Simulation summary

1. SnGe₃C₄ [Pm]: GGA-PBE formation energy 0.61 eV per atom
2. Mg₂H₂O₃ [P3̄m1], 2D sheet, number of layers: 1: r²SCAN electron affinity 0.61 eV
3. Rb2SbCl6, (111) film, about 12 Å thick: r²SCAN+D3(BJ) density of states within about 0.2 eV of the Fermi level 0.377 states/eV per atom
4. TiNbO₄, slab cut parallel to the (010) plane, ~10 Å thick ({110} of the parent tetragonal lattice): r²SCAN calculated band gap 0.00 eV
5. 4H-SnS2 [P63mc], P substituting for S (site 1 of 2), 1 in 16: vdW-DF net spin moment of the cell 0.914 μB, largest spin moment on one atom 0.409 μB
6. Ni₂Cu₅ [C2/m]: GGA-PBEsol shortest distance between two atoms 2.471 Å
7. L10 PdNi, (110) surface plane, 5.6 Å thick layer: r²SCAN+rVV10 (remark: doubtful: it includes the strain energy of another functional's geometry) surface energy 2.25 J/m²
8. rhombohedral BiFeO₃ [R3c]: GGA-PBE (remark: not the ground state; doubtful) volume 12.8 Å³ per atom; vs measured: volume 12.46 Å³/atom (298 K, diffraction)
9. W₂MoPtTe₈ [Pm]: r²SCAN density of states within about 0.4 eV of the Fermi level 0.435 states/eV per atom
10. HfTiCu2Ge2 [I4mm], (100) surface, 7.4 Å film: GGA-PBEsol work function 4.43 eV
11. Ta₂NbC₃ [Immm], (001) surface plane, 19.0 Å thick layer: GGA-PBE surface energy 3.29 J/m²
12. AgBi₂S₃Br [P2₁/m], (010) surface plane, 6.0 Å thick layer: GGA-PBEsol calculated smallest direct gap 1.086 eV
13. InAlNSb [R3m]: GGA-PBE lowest optical phonon at the zone centre (negative if imaginary) 66.02 cm⁻¹
14. Mo₂Se₃Te [Pmc2₁], 2D sheet, number of layers: 1: PBE+D3(BJ) (remark: doubtful) electron affinity 3.53 eV
15. MgZn₂S₃ [P3m1], (112̄0) surface plane, 3.9 Å thick layer: HSE calculated smallest direct gap 4.056 eV
16. BiPd [P63/mmc], (10-10) surface, 11.2 Å film: GGA-PBE surface energy 0.64 J/m²
17. ScAlN₂ [P4/mmm], (110) surface plane, 19.3 Å thick layer: HSE electron affinity 2.10 eV
18. TiAl [P6̄m2], (112̄0) surface plane, 5.7 Å thick layer: GGA-PBE (remark: doubtful: it includes the strain energy of another functional's geometry) surface energy 1.47 J/m²
19. ZrSeS₂, Hf dopant on a Zr site (next to 4 S and 4 Se) in a sheet, substituted fraction x = 1/8: r²SCAN lattice constant a 3.689 Å, lattice constant b 5.292 Å, height between the outermost atoms 6.190 Å, mean distance from the doped site to its 8 nearest neighbours 2.699 Å, change in area per atom -0.261 %
20. LaFe₄Sb₁₂ [Im3̄], Ru dopant on a Fe site, x_Ru = 25%: GGA-PBEsol lattice constant a 9.108 Å, mean distance from the doped site to its 6 nearest neighbours 2.597 Å, change in volume per atom 1.831 %
21. InAl₃AsPSb₂ [Pmm2], neutral Al on the In site, 32-atom supercell, referenced to the pure elements: r²SCAN formation energy -0.34 eV
22. BaNbMnAs₂ [I4̄m2], (100) surface plane, 6.0 Å thick layer: GGA-PBEsol calculated band gap 0.00 eV
23. Th₂Al [I4/mcm], (101) surface plane, 9.0 Å thick layer: r²SCAN+SOC (remark: doubtful: it includes the strain energy of another functional's geometry) surface energy 1.31 J/m²
24. Mg₂PCl [P6̄m2], (112̄0) surface plane, 11.2 Å thick layer: r²SCAN surface energy 0.34 J/m²